First-principles data

cubic antiperovskite Na3OI by HSE06@PBE -> computed smallest direct gap 3.655 eV
L21 ZrNi2Ga by SCAN -> volume 13.8 A^3/atom [observed: volume = 14.21 Å³/atom (diffraction)]
cubic perovskite KTaO3 by PET-OMAD-S (machine-learned potential) -> Hill-averaged shear modulus G_H 119.7 GPa, isotropic Young's modulus in the Voigt–Reuss–Hill (VRH) scheme 297.5 GPa, max. Γ phonon freq. (computed cell) 901.8 cm^-1, ν (Hill average) 0.243, longitudinal sound velocity v_l (polycrystalline) 7.077 km/s, speed of sound (shear waves, polycrystal) 4.126 km/s [observed: shear modulus = 124 GPa, Young's modulus = 316 GPa, Poisson's ratio = 0.27]
HfSiC2 (space group P-4m2), -2% isotropic strain within the (001) plane by PBE -> volume 13.0 A^3/atom
AlBN2 (space group P-4m2), -2% isotropic strain within the (110) plane by PBEsol -> bulk modulus 291 GPa
ordered In0.5Al0.5P (space group P3m1), +1.6% isotropic strain within the (0001) plane by PBEsol -> volume 23.4 A^3/atom
YSc2AlN4 (space group Cmmm) by r2SCAN (remark: doubtful) -> m_e* 0.30 mₑ
WIr2Al (space group P4/mmm) by PBEsol -> electron-phonon resistivity at 300 K 5.8 uOhm cm
AlAs, at 0.5 gigapascals by GW (G0W0@PBE) -> computed energy band gap 2.01 eV [observed: AlAs (F-43m) at ambient pressure: band gap = 2.16 eV]
zinc-blende GaAs (space group F-43m), at 2 GPa by GW (G0W0@PBE) -> computed energy band gap 1.23 eV [observed: GaAs (F-43m) at ambient pressure: band gap = 1.35 eV (direct)]
AgAl4 (space group I4/mmm) by r2SCAN -> bulk resistivity × MFP, c direction 10.94 10⁻¹⁶ Ω m²
white tin (Sn), at 8 gigapascals by PW91 -> volume 25.6 A^3/atom [observed: Sn (I41/amd) at ambient pressure: volume = 27.05 Å³/atom (diffraction)]
rock-salt CaS, +0.8% isotropic strain within the (111) plane by PET-OMat-S (machine-learned potential) -> volume 23.6 A^3/atom [observed: unstrained CaS (Fm-3m): volume = 23.03 Å³/atom (diffraction)]
ordered Mg0.5Zn0.5O (space group R3m) by rigid-ion Morse (force field) (remark: without LO-TO splitting) -> top zone-centre optical mode 647 cm^-1
rock-salt SnTe (space group Fm-3m) by LDA -> Hill-averaged shear modulus G_H 32.60 GPa, isotropic Young's modulus in the Voigt–Reuss–Hill (VRH) scheme 80.53 GPa, elastic constant C11 146.3 GPa, elastic constant C12 2.88 GPa, elastic constant C44 18.00 GPa, ν (Hill average) 0.235 [observed: shear modulus = 19.7 GPa (ultrasonic pulse echo), Young's modulus = 51.2 GPa (ultrasonic pulse echo), C11 = 112.5 GPa (298 K), C12 = 7.5 GPa (298 K), C44 = 11.72 GPa (298 K), Poisson's ratio = 0.3 (ultrasonic pulse echo)]
MoCoCu2 (space group P4mm) by MACE-MPA-0 (machine-learned potential) -> bulk modulus 151 GPa